First-principles data

Compound  Space group  Case  measured  Functional  Remark  Result
InGa2N3  R3  Cd substituting for In (site 2 of 2), 1 in 4  -  LAK  -  theoretical widest gap near the Fermi level 1.284 eV; theoretical gap between filled and empty levels 0.000 eV
luzonite-type Ga3InP4  -  O_i (q = 0), calculated in a cell of 32 atoms  -  PBE+D3  -  theoretical widest gap near the Fermi level 1.340 eV; theoretical gap between filled and empty levels 1.340 eV
In2Ga4P3As3  P1, No. 1  Zn_In (next to 1 As and 3 P), 1/6 substitution  -  DFT-LDA  -  theoretical widest gap near the Fermi level 0.538 eV; theoretical gap between filled and empty levels 0.000 eV
sinoite (disilicon dinitride oxide)  -  V_N (q = 0), calculated in a cell of 30 atoms  -  B3LYP  doubtful  theoretical widest gap near the Fermi level 2.137 eV
HfZr2TiO8  P2, No. 3  -  -  HSE  -  theoretical widest gap near the Fermi level 4.607 eV; theoretical gap between filled and empty levels 4.607 eV
Ga2PAs  P3m1  -  Ga2PAs (alloy, F-43m): band gap = 2.0 eV (300 K)  HSE06@PBE  -  theoretical widest gap near the Fermi level 1.560 eV; theoretical gap between filled and empty levels 1.560 eV
layered Li2MnO3  -  V_Li (q = 0) (site 3 of 3), calculated in a cell of 36 atoms  undoped Li2MnO3 (C2/m): optical gap = 2.03 eV (roughly, at an unstated temperature, from the optical absorption edge)  HSE  -  theoretical widest gap near the Fermi level 3.356 eV; theoretical gap between filled and empty levels 0.183 eV; net spin moment of the cell 1 μB; largest spin moment on one atom 2.867 μB
Na3Cl2Br  P-6m2, No. 187  Cl_Br (q = 0), calculated in a cell of 24 atoms  -  HSE06@PBE  -  theoretical widest gap near the Fermi level 5.127 eV; theoretical gap between filled and empty levels 5.127 eV